Computed values

Calculations on Ga₂CdAsPO₇ (space group R3) with SevenNet-0+D3(BJ) (machine-learned potential) yield a volume of 15 Å3/atom.

With r²SCAN, we obtain for W₂Zr₃ (space group I4/mmm) a volume of 20 Å3/atom.

Calculations on PtCdLa₂O₆ (space group R3̄) (ε_[11̄00] = -2.4%, uniaxial) with r²SCAN yield a volume of 14 Å3/atom.

With EAM (force field), we obtain for Pd₃Pt (space group Cmmm) a volume of 15 Å3/atom.

With r2SCAN+rVV10, we obtain for TiCo2Al5 (space group I4/mmm) a volume of 13 Å3/atom.

With PET-OMat-S (machine-learned potential), we obtain for FeCo₃ (space group P6₃/mmc) a volume of 11 Å3/atom.

With MS-B86bl, we obtain for CoSr₂PO₆ (space group Fm3̄m) a volume of 11 Å3/atom.

Calculations on Ca2Pt2In (space group C2/c) (+1.5% biaxial strain in the (100) plane) with HSE yield a volume of 23 Å3/atom.

With SOGGA11, we obtain for Co₄Ta (space group I4/m) (remark: doubtful: it relaxed to a cell whose proportions differ from the given one's by over 8%) a volume of 12 Å3/atom.

Calculations on Ga₃Nb₂Si (space group Fddd) with SevenNet-0 (machine-learned potential) yield a volume of 16 Å3/atom.

With GFN1-xTB (tight binding), we obtain for PdPt3Se8 (space group R-3) (+1.6% biaxial strain in the (0001) plane) a volume of 20 Å3/atom.

Calculations on Sn₃TaS₈ (space group P3̄m1) with r2SCAN+D3(BJ) yield a volume of 22 Å3/atom.

With GGA-PBEsol, we obtain for Al₄PtNiCo₁₀ (space group Imm2) (ε_[100] = -4.5%, uniaxial) a volume of 11 Å3/atom.

With r²SCAN, we obtain for InAu₄ (space group Imma) a volume of 19 Å3/atom.

With PET-OMat-S (machine-learned potential), we obtain for PtAuBi2 (space group P-3m1) a volume of 25 Å3/atom.

With PET-OMat-S (machine-learned potential), we obtain for TlBiF₆ (space group Fm3̄m) (ε_[001] = -2.4%, uniaxial) a volume of 22 Å3/atom.

With PET-OMat-S (machine-learned potential), we obtain for Mg₂GeSe₄ (space group Fd3̄m) a volume of 24 Å3/atom.

With GGA-PBEsol, we obtain for C54 TiGe₂ (space group Fddd) (ε_[100] = +1%, uniaxial) a volume of 16 Å3/atom. In experiments on unstrained TiGe2 (Fddd), the volume is 15.97 Å³/atom (diffraction).

With GGA-PBEsol, we obtain for Zn₂PtSi (space group P6₃/mmc) a volume of 15 Å3/atom.

With PET-OMat-S (machine-learned potential), we obtain for Al₃In₃P₄As₂ (space group P3m1) a volume of 24 Å3/atom.

With Stillinger-Weber (force field), we obtain for Zn₆SSe₂Te₃ (space group Pm) ((001) in-plane biaxial strain of -1.5%) a volume of 25 Å3/atom.

Calculations on BaZn2O3 (space group Immm) with r²SCAN yield a volume of 13 Å3/atom.

Calculations on Ba₂HFBr₂ (space group P4̄m2) with PET-MAD-S 1.6 (machine-learned potential) yield a volume of 25 Å3/atom.

Calculations on La₃MgN (space group Pmmm) with SevenNet-0 (machine-learned potential) yield a volume of 28 Å3/atom.

With r²SCAN, we obtain for PdWV₆ (space group Cmmm) a volume of 14 Å3/atom.

With GGA-PBEsol, we obtain for Al₅Cu₃Ag₂ (space group Cm) ((100) in-plane biaxial strain of -2.4%) a volume of 15 Å3/atom.

With r²SCAN, we obtain for Tl4CdHgSi2S8 (space group P-42m) a volume of 25 Å3/atom.

Calculations on Zn₂Ni₄Sc₃ (space group C2/m) with r²SCAN yield a volume of 15 Å3/atom.

With GGA-PBEsol, we obtain for AgCuSi₄As₆ (space group Cm) a volume of 21 Å3/atom.

Calculations on Ga₅FeOs₄ (space group P4/mmm) with GGA-PBEsol yield a volume of 13 Å3/atom.

Calculations on Pt₄SrSb₆ (space group C2/c) with GGA-PBEsol yield a volume of 24 Å3/atom.

Calculations on Bi₄PbSnBe₂ (space group I4̄) with r²SCAN yield a volume of 32 Å3/atom.